DFT results

compound; space group; case; functional; remark; result; measured
KMgP; P4/nmm; -; GW (G0W0@PBE); -; theoretical minimum direct band gap 2.384 eV; -
Zr; Ibam; -; DFT (r2SCAN); -; "mass density 6.457 g/cm³; mean NN distance 3.022 angstrom; a 5.451 angstrom; lattice constant b 8.312 angstrom; lattice parameter c 6.212 angstrom; minimum distance from Zr to any other atom 2.981 angstrom"; Zr (hcp, P63/mmc): density 6.49 g/cm³ (298 K)
Cu3Au-type Ni₃Pt; -; -; DFT-PBE; doubtful; average vF 2.423 10⁵ m/s; -
ordered GaP₀.₈₇₅As₀.₁₂₅; R3; (0001)-plane biaxial strain: +1%; DFT-PBEsol; doubtful: the gap is so narrow that the bands may be crossed or inverted; theoretical electronic band gap 0.07 eV; -
beta-germanium nitride; P6₃/m; (0001)-plane biaxial strain: +1.5%; PBE0@PBE; -; theoretical minimum direct band gap 3.801 eV; -
LiF; Fm-3m; +0.5% biaxial strain in the (001) plane; DFT-PBE; without LO-TO splitting; top zone-centre optical mode 285 cm^-1; unstrained LiF (Fm-3m): highest zone-centre phonon 305.2 cm⁻¹
Nb₂CSi; Pmmn; constrained to the Zr₂CSi lattice; DFT (r2SCAN); -; electronic density of states near the Fermi level (within about 0.2 eV) 0.501 states/eV per atom; -
Bi₄O₄TeSe; Cmmm; -; MACE-MPA-0 (machine-learned potential); -; "Voigt–Reuss–Hill shear modulus 23.74 GPa; VRH Young's modulus 65.23 GPa; Poisson's ratio (Voigt–Reuss–Hill average) 0.374; polycrystalline longitudinal sound velocity 3.566 km s⁻¹; S-wave velocity of the polycrystalline material 1.602 km s⁻¹; elastic Debye temperature θD 198.6 K"; -
Pt (platinum); -; -; AM05; -; atomic volume 14.9 Å³/atom; volume 15.08 Å³/atom (diffraction)
Co-Cu compound CoCu₃; R-3m; -; MS2; -; "electronic density of states near the Fermi level (within about 0.2 eV) 0.422 states/eV per atom; average vF 6.118 10⁵ m/s; degree of spin polarisation around EF -29.52 %; max. atomic spin moment ms 1.828 μ_B"; -
rhombohedral germanium telluride; -; uniaxial [11-20] strain of +1%; PBE0@PBE; -; theoretical electronic band gap 1.10 eV; unstrained GeTe (R3m): optical gap 0.5 eV
ordered ZnSe₀.₂₅Te₀.₇₅; P3m1; -; DFT-PBE; -; lowest zone-center optical phonon frequency (negative if imaginary) 37.84 cm^-1; -
InB2N3; C2/m; -; r²SCAN+rVV10; -; average In-site bond length (3 nearest neighbors) 2.088 angstrom; -
TiSnF8; -; sheet, -1% biaxial strain in its plane; HSEsol; -; theoretical minimum direct band gap 6.047 eV; -
Ru-Rh compound Ru₅Rh; P-3m1; -; SevenNet-l3i5 (machine-learned potential); -; enthalpy of formation 0.01 eV atom⁻¹; -
LuCo₂GeSi; I4mm; -; DFT-PBE; -; enthalpy of formation -0.70 eV atom⁻¹; -
vanadium manganese oxide (VMn₂O₆); Cmce; -; DFT (r2SCAN); -; net magnetic moment μ 0.78 μ_B/atom; -
ordered CdSe₀.₅Te₀.₅; P4/mmm; -; DFT-PBEsol; -; atomic volume 24.8 Å³/atom; -
SnO (tin monoxide); -; isolated sheet, uniaxial ε = +2.4% along the shortest lattice translation; DFT (r2SCAN); -; hole conductivity effective mass (directional harmonic mean) 4.367 m_e; -
WTiS₂Se₂; P3m1; constrained to the WSnS₂Se₂ lattice; rev-vdW-DF2; -; "mean NN distance 2.500 angstrom; average Ti-site bond length (6 nearest neighbors) 2.515 angstrom"; -
YGe₂SbTe₅; P3m1; P3m1-ordered, unlike-pair fraction 10%; rVV10; -; "electronic density of states near the Fermi level (within about 0.4 eV) 0.511 states/eV per atom; total energy with respect to the P3m1 configuration with 20% unlike-atom pairs 59.65 meV per atom"; -
BaLaGaO4; I4mm; +1.5% uniaxial strain along [001]; HSE06@PBE; -; theoretical electronic band gap 4.58 eV; -
ordered MoS₀.₅Se₁.₅; P-6m2; -; DFT-PBE; -; theoretical electronic band gap 0.44 eV; -
ordered Sn₀.₇₅Ge₀.₂₅O; C2/m; external pressure of 3 GPa; rev-vdW-DF2; -; hole conductivity effective mass (directional harmonic mean) 1.359 m_e; -
FeSb2; Pnnm; started as Pnn2; PET-OMat-S (machine-learned potential); -; enthalpy of formation -0.03 eV atom⁻¹; formation enthalpy -15.1 kJ/mol, or -0.0522 eV/atom (298 K)
ScOCl (scandium oxychloride); P4/nmm; -; hybrid DFT (HSE06); -; theoretical electronic band gap 5.79 eV; -
MnFePd3Ni3; P-4m2; -0.5% biaxial strain in the (001) plane; DFT-PBEsol; -; εzz (z normal to the (001) plane) 0.568 %; -
LaLuO₃ (lanthanum lutetium oxide); P2₁/m; -; DFT (r2SCAN); -; atomic volume 14.3 Å³/atom; -
MgTiO₃ (magnesium titanate); Cm; -; AM05; doubtful: it includes the strain energy of another functional's geometry; enthalpy of formation -2.82 eV atom⁻¹; MgTiO3 (geikielite, R-3): formation enthalpy -1572.6 kJ/mol (298.15 K)
barium titanium lead oxide (Ba₂TiPbO₆); Fm-3m; -; WC; -; atomic volume 14.1 Å³/atom; -
tungsten rhenium oxide (WReO₆); P4/mmm; constrained to the WMoO₆ lattice; DFT-PBE; -; "mean NN distance 1.901 angstrom; average Re-site bond length (6 nearest neighbors) 1.902 angstrom"; -
Na2CO3; P63/mmc; -; DFT (r2SCAN); -; electron effective mass 0.61 m_e; -